Calculated properties

Within DFT (PBE), LiAlO$_2$ (R3m, No. 160) is found to have a formation energy of -2.65 eV/atom. Experiment gives LiAlO2 (P41212) a formation enthalpy of -1190 kJ/mol (298 K, Kubaschewski's thermochemical tables).

Ga$_3$NAsSb (P3m1, No. 156) was studied in PET-MAD-S 1.6 (machine-learned potential), where its formation energy equals -0.05 eV/atom.

Within DFT (PBE), 3C-SiC (F-43m) (remark: doubtful: it includes the strain energy of another functional's geometry) is found to have an energy difference ΔE with respect to the P63mc phase of 0.62 meV/atom.

An ultrathin sheet of InTe was studied in DFT-LDA, where its softest optical mode frequency at q = 0 (negative if unstable) equals 31.47 cm-1.

MgCd$_2$Zn$_3$O$_6$ (Cm, No. 8) (+3% uniaxial strain along [001], other dimensions held) was studied in DFT (PBEsol), where its E$_{strain}$ equals 5.721 meV/atom and its σ$_{uniaxial}$ (tensile > 0) equals 4.863 GPa.

Within rev-vdW-DF2, Sn$_2$Ge$_2$SSe$_3$ (Pm, No. 6) (at 1.5 GPa) is found to have an atomic volume of 23.9 Å^3/atom.

Within DFT-LDA, ZrCl$_4$ (P2/c, No. 13) (-3% uniaxial strain along [100], other dimensions held) (remark: doubtful) is found to have a hole eff. mass (directional harmonic avg.) of 1.610 mₑ.

Within DFT-LDA, MoSSe (P-6m2, No. 187) (+3% biaxial strain in the (0001) plane) is found to have an E$_{strain}$ of 24.61 meV/atom and a mean biaxial stress (tension positive) of 7.204 GPa.

TiGe$_2$TaO$_6$ (Fm-3m, No. 225) (at 4 GPa) was studied in DFT (PBEsol), where its lattice parameter along the a axis equals 7.783 Å, its density equals 6.623 g/cm^3, its mean nearest-neighbour (NN) spacing equals 2.097 Å, its shortest Ta–X distance (X in the first shell) equals 1.963 Å, its longest Ta bond length in the first coordination shell equals 1.963 Å and its volume change equals -1.889 %.

Within HSE06@PBE, 3R-WS$_2$ (R3m, No. 160) (+1.6% uniaxial strain along [11-20]) is found to have a calculated VBM–CBM gap of 1.34 eV. Measurements on unstrained WS2 (3R, R3m) find an optical gap of 2.07 eV.

Within DFT (PBEsol), an ultrathin sheet of InSe (-1.5% biaxial strain in its plane) is found to have a hole eff. mass (directional harmonic avg.) of 4.764 mₑ, an E$_{strain}$ of 3.515 meV/atom and an average in-plane stress (tensile positive) of -1.128 N/m.

Within revPBE, NiFe (Pm-3m, No. 221) (at 7.5 GPa) is found to have an atomic volume of 11.4 Å^3/atom. Experimentally, NiFe (P4/mmm) at ambient pressure has a volume of 11.49 Å³/atom (diffraction).